First-principles data

formula; space group; case; theory; remark; result; measured
kesterite Cu2ZnSnSe4; I-4; +1% biaxial strain in the (001) plane; r²SCAN; without LO-TO splitting; top zone-centre optical mode 222 1/cm; unstrained Cu2ZnSnSe4 (I-4): highest zone-centre phonon = 236 cm⁻¹ (powder, Raman)
Ga3Al2BAs6; P3m1; -0.8% biaxial strain in the (0001) plane; GFN1-xTB (tight binding); -; "strain-induced change in total energy 1.229 meV/atom; average of the two in-plane principal stresses (tension taken as positive) -1.170 GPa"; -
Zn5STe4; R3m, No. 160; -; HSE; -; calculated E_gap 1.4 eV; -
two-layer pseudowollastonite (CaSiO3); -; biaxially strained by +1% in the (001) plane; GW (G₀W₀@r²SCAN); -; calculated lowest direct bandgap 7.449 eV; -